MACE-MPA-0 (machine-learned potential) run on Pd6GeSi2 [P-62m] (remark: without LO-TO splitting) finished: highest Γ-point phonon frequency = 341 1/cm
PET-OMAD-S (machine-learned potential) run on Ga2In3BN6 [P3m1, trigonal] (remark: without LO-TO splitting) finished: highest Γ-point phonon frequency = 1112 1/cm
GFN1-xTB (tight binding) run on AlGa2P2As [P3m1, trigonal] (remark: without LO-TO splitting) finished: highest Γ-point phonon frequency = 374 1/cm
MACE-MPA-0 (machine-learned potential) run on ordered NiIn0.5Al1.5 [Fmm2, orthorhombic] (remark: without LO-TO splitting) finished: highest Γ-point phonon frequency = 298 1/cm
r2SCAN run on ordered Sn0.3Si0.7 [R3m, rhombohedral], -0.8% biaxial strain in the (0001) plane (remark: without LO-TO splitting) finished: highest Γ-point phonon frequency = 488 1/cm
PET-MAD-S 1.6 (machine-learned potential) run on cubic CsO4Cl, +1.6% biaxial strain in the (001) plane (remark: without LO-TO splitting) finished: highest Γ-point phonon frequency = 1078 1/cm
PET-OMat-S+D3(BJ) (machine-learned potential) run on zirconium silicon telluride [P4/nmm, tetragonal], +1% biaxial strain in the (100) plane (remark: without LO-TO splitting) finished: highest Γ-point phonon frequency = 340 1/cm
PBEsol run on PbFCl-type SrFCl, +2.4% biaxial strain in the (001) plane, other dimensions held (remark: without LO-TO splitting) finished: highest Γ-point phonon frequency = 294 1/cm
PBE run on fluorite cadmium fluoride, -1% biaxial strain in the (111) plane (remark: without LO-TO splitting) finished: highest Γ-point phonon frequency = 289 1/cm [measured: unstrained CdF2 (Fm-3m): highest zone-centre phonon 315 cm⁻¹ (300 K, Raman scattering)]
rigid-ion Morse (force field) run on ordered Zr0.5Ti0.5O2 [P-4m2, tetragonal] (remark: without LO-TO splitting) finished: highest Γ-point phonon frequency = 940 1/cm [measured: Zr0.5Ti0.5O2 (zirconium titanate, Zr/Ti disordered, Pbcn): highest zone-centre phonon 790 cm⁻¹ (powder, Raman spectroscopy)]
r2SCAN run on niobium monohydride [I4/mmm, tetragonal], -1.5% biaxial strain in the (001) plane (remark: without LO-TO splitting) finished: highest Γ-point phonon frequency = 1559 1/cm
PBEsol run on ordered Ge0.25Si0.75 [R3m, rhombohedral], -3% biaxial strain in the (0001) plane (remark: without LO-TO splitting) finished: highest Γ-point phonon frequency = 515 1/cm [measured: Ge0.25Si0.75 (diamond-type random alloy, Fd-3m): highest zone-centre phonon 502 cm⁻¹ (film, 300 K, Raman scattering)]
PET-OMAD-S (machine-learned potential) run on AuPS4 [I-4] (remark: doubtful: it relaxed to a cell whose proportions differ from the given one's by over 8%; without LO-TO splitting) finished: highest Γ-point phonon frequency = 507 1/cm
PET-OMat-S (machine-learned potential) run on ordered TaW1.5Mo0.5C3 [Cm, monoclinic] (remark: without LO-TO splitting) finished: highest Γ-point phonon frequency = 648 1/cm
SevenNet-0 (machine-learned potential) run on WPtGe [P-62m] (remark: without LO-TO splitting) finished: highest Γ-point phonon frequency = 247 1/cm
MACE-MPA-0 (machine-learned potential) run on PtNiGeSi [Pmn21] (remark: without LO-TO splitting) finished: highest Γ-point phonon frequency = 329 1/cm